| formula | symmetry | functional | result | expt. |
|---|---|---|---|---|
| Mn₅TeCl₉ | P2₁/c, #14 | DFT-HSE06 | calculated minimum direct band gap 1.00 eV | - |
| rubidium tantalum sulfide RbTaS₃ | P6₃mc, #186 | HSEsol | calculated minimum direct band gap 0.83 eV; bandgap calculated with spin–orbit coupling (SOC) 0.83 eV; crystallographic density Dx 4.65 g/cm³; signed distance to the hull of all other phases (positive above) 39 meV per atom | - |
| Ni3MoO6 | P-1 | r²SCAN+U | calculated minimum direct band gap 0.84 eV | - |
| magnesium beryllium oxide Mg₂BeO₃ | Pnma, #62 | DFT-r2SCAN | calculated minimum direct band gap 4.95 eV | - |
| BN | F-43m | DFT-PBEsol | calculated minimum direct band gap 8.81 eV | BN (hexagonal (layered), P63/mmc): smallest direct gap = 6.42 eV (film, 300 K, photocurrent excitation spectroscopy) |
| SrPb(SeO₄)₂ | I4̄, #82 | DFT-HSE06 | calculated minimum direct band gap 5.35 eV | - |
| magnesium tantalum oxide Mg₃TaO₅ | P1, #1 | DFT-r2SCAN | calculated minimum direct band gap 1.58 eV | - |
| strontium sulfide SrS₂ | I4/mcm, #140 | DFT-r2SCAN | calculated minimum direct band gap 2.46 eV | - |